rev-vdW-DF2 predicts that rhombohedral C4 Hf1 Nb2 V1 (space group R3m) (under biaxial strain of -0.5% in the (0001) plane) has a volume of 11 Å³/atom.

LDA predicts that tetragonal Al4 Pt1 Zn1 (space group I422) (+0.8% strain applied along the [001] axis) has a lattice constant a of 6.112 Å, a lattice constant c of 5.007 Å, a density of 6.542 g/cm³, a mean distance to the nearest neighbour of 2.590 Å, a shortest distance from Zn to its first shell of neighbours of 2.503 Å and a longest distance from Zn to its first shell of neighbours of 2.633 Å.

AM05 predicts that sc As has a density of states within about 0.2 eV of the Fermi level of 0.442 states/eV per atom.

PBE predicts that orthorhombic O6 Pb2 Sn1 Ti1 (space group Pmm2) (remark: doubtful: it includes the strain energy of another functional's geometry) has an energy of formation of -1.8 eV/atom.

HSE06@PBE gives antifluorite Rb2S (space group Fm-3m) (-3% biaxial strain in the (001) plane) a theoretical smallest direct gap of 3.377 eV.

PBE predicts that a free-standing 2D crystal of Nb1 S2 (remark: doubtful: it includes the strain energy of another functional's geometry) has an energy of formation of -1.1 eV/atom.

PBE predicts that tetragonal Ti2 Zn1 (space group I4/mmm) (constrained to the Hf<sub>2</sub>Zn lattice) has a bulk modulus of 42 GPa.

PBE gives hexagonal Al1 C2 In1 Zr4 (space group P-6m2) an energy of formation of -0.7 eV/atom.

r2SCAN predicts that cubic Pt1 Si1 (space group Pm-3m) has a density of states within about 0.2 eV of the Fermi level of 0.294 states/eV per atom and an energy relative to the Pnma structure of 558.5 meV/atom.

bond-order (force field) predicts that sphalerite ZnTe (under biaxial strain of -0.5% in the (001) plane) has an energy relative to the unstrained cell of 0.302 meV/atom and a mean in-plane stress, positive in tension of -0.350 GPa.

PBE gives hcp Cu (space group P63/mmc) a volume of 12 Å³/atom. Measurements on Cu (Fm-3m) find a volume of 11.58 Å³/atom (diffraction).

PBE predicts that rhombohedral Ga1 La1 O6 Sc2 (space group R3) (under biaxial strain of -3.6% in the (10-10) plane) (remark: doubtful) has an energy relative to the unstrained cell of 24.86 meV/atom.

PBE gives trigonal Hg1 Mg1 O2 (space group P3m1) an elastic constant C44 of 16.07 GPa.

PBE predicts that monoclinic Ga1 In1 Sb2 (space group Cm) has a density of 6.732 g/cm³, a mean distance to the nearest neighbour of 2.919 Å, a lattice constant a of 6.527 Å, a lattice constant b of 5.714 Å, a lattice constant c of 6.443 Å and a β of the conventional cell of 118.5 °.

SevenNet-l3i5 (machine-learned potential) predicts that tetragonal Ba2 O6 Pb1 Zr1 (space group P4/mmm) has a lowest optical phonon at the zone centre (negative if imaginary) of 64.40 cm⁻¹.

LDA predicts that SrZrN2 (space group R-3m) (-0.8% biaxial strain in the (0001) plane) has an energy relative to the unstrained cell of 2.489 meV/atom and a mean in-plane stress, positive in tension of -3.239 GPa.

PBEsol gives BiRuO3 (space group R3c) (remark: without LO-TO splitting) a top optical phonon of 564 cm-1.

PBEsol gives orthorhombic Al1 Ga1 O4 Zn1 (space group Imma) (+4.5% biaxial strain parallel to (100), zero out-of-plane strain) an energy relative to the unstrained cell of 51.97 meV/atom and a mean in-plane stress, positive in tension of 17.17 GPa.

PBE gives cubic In1 Te1 (space group Fm-3m) a bulk modulus of 41 GPa. As measured, it has a bulk modulus of 69.7 GPa (6-coordinate).

PBE gives rhombohedral C5 Mo2 Si2 Ti1 (space group R3m) (+4.5% strain applied along the [1-100] axis) a lattice constant a of 3.276 Å, a lattice constant c of 40.40 Å, a density of 4.862 g/cm³, a mean distance to the nearest neighbour of 1.952 Å, a shortest distance from Ti to its first shell of neighbours of 1.990 Å and a longest distance from Ti to its first shell of neighbours of 2.116 Å.

optB88-vdW predicts that a free-standing 2D crystal of Mo1 S10 Ti2 W2 (remark: doubtful: the gap is so narrow that the bands may be crossed or inverted) has a theoretical smallest direct gap of 0.144 eV.

PBE gives triclinic Cu1 Mn1 O2 (space group P-1) (+3% strain applied along the [001] axis) a lattice constant a of 2.867 Å, a lattice constant b of 3.160 Å, a lattice constant c of 6.107 Å, a density of 5.265 g/cm³, a mean distance to the nearest neighbour of 1.884 Å and a shortest distance from Cu to its first shell of neighbours of 1.868 Å. In the lab, Cu1 Mn1 O2 (P-1) shows a = 2.88 Å (2 K, neutron powder diffraction, on the paper's own axes). In the lab, unstrained Cu1 Mn1 O2 (crednerite, C2/m) shows a density of 5.3 g/cm³.

revPBE gives hcp Cd (space group P63/mmc) a volume of 24 Å³/atom. Experimentally, it has a volume of 21.59 Å³/atom (diffraction).

rSCAN gives cubic Co1 Ni1 Si1 (space group F-43m) a net moment of 0.6 μB/atom.

PBE gives In2PAs (space group P3m1) a bulk modulus of 53 GPa.

PBEsol predicts that Sb3InO4Se2 (space group Amm2) has a volume of 17 Å³/atom.

LDA predicts that RuCu3 (space group Fm-3m) has a net moment of 0.3 μB/atom.

PET-OMat-S (machine-learned potential) predicts that BaCaRe2H18 (space group P-3m1) (+1.2% uniaxial strain along [0001]) has a volume of 10 Å³/atom.

r2SCAN+rVV10+SOC predicts that trigonal C3 N3 Nb4 V2 (space group P3m1) (under biaxial strain of +1% in the (11-20) plane) has a theoretical band gap of 0.0 eV.

revTPSS predicts that trigonal Re2 S3 Se1 (space group P3m1) has a theoretical band gap of 0.0 eV.

PBEsol predicts that cubic Fe1 Ni2 Pt1 (space group F-43m) (remark: doubtful: a missing or small moment may come from starting with too little spin, or none) has a density of states within about 0.2 eV of the Fermi level of 2.496 states/eV per atom and a mean Fermi velocity of 1.476 10⁵ m/s.

PBE predicts that monoclinic C1 N7 Zr8 (space group C2/m) has a lattice constant a of 21.36 Å, a lattice constant b of 3.261 Å, a lattice constant c of 5.648 Å, a density of 7.118 g/cm³, a mean distance to the nearest neighbour of 2.296 Å and a β of the conventional cell of 95.01 °.